First-principles data

| crystal | symmetry | case | measured | theory | result |
|---|---|---|---|---|---|
| tetragonal GdFe2B2 | I4/mmm, No. 139 | - | - | r2SCAN | formation energy per atom -0.30 eV per atom |
| tetragonal CsCuHg2Te3 | P4_2/mmc, No. 131 | - | - | r2SCAN+rVV10 | formation energy per atom -0.40 eV per atom |
| hexagonal Ba2NiGe3 | P6/mmm, No. 191 | - | - | r2SCAN | modulus of rigidity 37 GPa; E-modulus 90 GPa |
| tetragonal CsRbAt2 | P4/mmm, No. 123 | - | - | r2SCAN | mean atomic volume 49.8 Å^3/atom |
| rhombohedral MgZrN2 | R-3m, No. 166 | - | - | PBE | K_0 177 GPa |
| rhombohedral NiAuF6 | R-3, No. 148 | - | - | HSE06 | net magnetization 0.12 μB/atom |
| chalcopyrite copper aluminium disulphide | - | - | - | r2SCAN | modulus of rigidity 38 GPa; E-modulus 100 GPa |
| tetragonal NdIr6B2C | I4/mmm, No. 139 | - | - | r2SCAN+rVV10 | mass density 16.44 g cm⁻³; formation energy with respect to competing phases 115 meV per atom; electronic DOS g(E_F) 0.50 per eV per atom |
| rhombohedral Cu3BSe3 | R3c, No. 161 | - | - | r2SCAN | mass density 5.45 g cm⁻³; cohesive energy E_c 3.70 eV per atom |
| CuSnF6 | P-1 | - | volume 13.44 Å³/atom (diffraction) | PBE | mean atomic volume 14.7 Å^3/atom |
| hexagonal ScCoNiH6 | P-6m2, No. 187 | - | - | r2SCAN | mass density 4.57 g cm⁻³; cohesive energy E_c 3.29 eV per atom; electronic DOS g(E_F) 0.31 per eV per atom |
| PbLuO2F | Pnma | gap: HSE06, wavelength: 589, thickness: 500 | - | an independent-particle absorption spectrum with spin-orbit coupling (PBE, with HSE06's shift) | absorption coefficient at 589 nm with SOC 0.00 per μm |